crystal; space group; case; observed; functional; remark; result
GaFe2O4; Imma, no. 74; -0.5% biaxial strain parallel to (100); unstrained GaFe2O4 (spinel, Fd-3m): saturation moment per atom = 0.679 μB (quenched); WC; -; net magnetic moment μ 0.1 μB per atom
MoWS4; -; ultrathin sheet, +1% uniaxial strain along the shortest lattice vector; -; GFN1-xTB (tight binding); -; calculated Eg (direct) 1.700 eV
TiCrN2; P4/mmm, no. 123; -; -; PBE; -; "polycrystalline longitudinal sound velocity 9.180 km s⁻¹; aggregate shear-wave velocity VS 5.387 km s⁻¹; Debye temperature from elastic constants 846.6 K"
Cd2Ag3In3; P-6m2; -; -; PBEsol; -; average DOS within approximately ±0.2 eV of the Fermi level 0.312 states/eV per atom
W4S3Se5; P3m1, no. 156; +2.25% uniaxial strain parallel to [0001]; -; GFN1-xTB (tight binding); -; effective mass of electrons 0.79 mₑ
TiGe3O8; C2/m, no. 12; -1% biaxial strain parallel to (010); -; PBE; -; mh* (harmonic average over directions) 1.405 mₑ
Sn2Cd2P2IBr; -; sheet; -; PBEsol; doubtful; electron affinity 4.4 eV
GeSi2O6; C222, no. 21; -; -; r2SCAN+rVV10; -; calculated Eg (direct) 5.045 eV
TiSiO4; Cmmm; -; Ti0.5Si0.5O2 (alloy): static permittivity = 23 (sol-gel film calcined at 600 C, 0.5 kHz to 13 MHz, approximate); PBEsol; doubtful; static relative permittivity 105
wurtzite magnesium telluride; -; -; volume = 33.00 Å³/atom (diffraction); PET-OMat-S (machine-learned potential); -; V/N 35 Å³ per atom
Hf2Zr2TiO10; R-3m; -; -; MACE-MPA-0 (machine-learned potential); -; V/N 11 Å³ per atom
Pt4GeSi; P-6m2, no. 187; -; -; r2SCAN; -; "lattice parameter a 4.113 angstrom; lattice constant c 6.275 angstrom; crystallographic density Dx 15.91 g/cm³; mean nearest-neighbor separation 2.525 angstrom"
Al2InP2As; P3m1, no. 156; -; -; r2SCAN+D3(BJ)-ATM; -; lowest optical-branch frequency at the BZ center (negative for an imaginary mode) 58.51 cm-1
GaIn2N3; Cm, no. 8; -1% biaxial strain parallel to (010); -; PBEsol; -; "lattice parameter a 12.48 angstrom; lattice constant b 3.433 angstrom; lattice constant c 8.027 angstrom; crystallographic density Dx 6.818 g/cm³; mean nearest-neighbor separation 2.023 angstrom; shortest In–neighbor distance in the first coordination shell 2.109 angstrom"
rutile germanium oxide; P42/mnm, no. 136; -; band gap = 4.68 eV (rutile); r2SCAN; -; calculated band gap 2.4 eV
tetragonal perovskite lead titanium oxide; -; +1% biaxial strain parallel to (110); -; PBE; doubtful: it relaxed to a cell whose proportions differ from the given one's by over 8%; effective mass of electrons 1.00 mₑ
AlRu2Mo; Fm-3m, no. 225; -; -; PW91; -; V/N 14 Å³ per atom
YFeO3 (yttrium orthoferrite); Pm-3m, no. 221; -; YFeO3 (Pnma): volume = 11.19 Å³/atom (diffraction); r2SCAN; doubtful; V/N 11 Å³ per atom
NbTi2N3; Immm, no. 71; -; -; LDA; -; average DOS within approximately ±0.2 eV of the Fermi level 0.408 states/eV per atom
MoWO4; Cmmm, no. 65; -1.5% uniaxial strain parallel to [010]; -; r2SCAN; -; V/N 11 Å³ per atom
monoclinic tungstic oxide; P21/c, no. 14; +1.6% biaxial strain parallel to (001); unstrained WO3 (P21/c): band gap = 2.75 eV; PBE; -; calculated band gap 1.3 eV
cubic perovskite calcium hafnate; Pm-3m, no. 221; -; -; rev-vdW-DF2; doubtful; mh* (harmonic average over directions) 1.240 mₑ
anti-NiAs-type niobium mononitride; -; -; "NbN (hexagonal epsilon, P63/mmc): shear modulus = 201 GPa (ceramic, 300 K, ultrasonic measurements); NbN (hexagonal epsilon-NbN, P63/mmc): Poisson's ratio = 0.272 (ceramic, 300 K, ultrasonic interferometry), longitudinal speed of sound = 8.77 km/s (ceramic, 300 K, ultrasonic interferometry); NbN (phase not stated): Young's modulus = 493 GPa"; PBE; -; "average DOS within approximately ±0.2 eV of the Fermi level 0.317 states/eV per atom; G_Hill 181.4 GPa; Hill-averaged Young's modulus 454.6 GPa; structural energy difference relative to the I41md form 125.0 meV atom⁻¹; polycrystalline Poisson's ratio ν (Hill average) 0.253; polycrystalline longitudinal sound velocity 8.210 km s⁻¹"
V2Cs3O2F7; C2/c, no. 15; -; -; PBE+U; -; V/N 20 Å³ per atom